Simulation summary

DFT-LDA run on Li2CN2 (I4/mmm), +0.5% biaxial strain in the (001) plane (remark: without LO-TO splitting) finished: highest Γ-point phonon frequency = 2093 cm^-1 [experiment: unstrained Li2CN2 (I4/mmm): highest zone-centre phonon 2035 cm⁻¹ (powder, diffuse-reflectance FTIR)]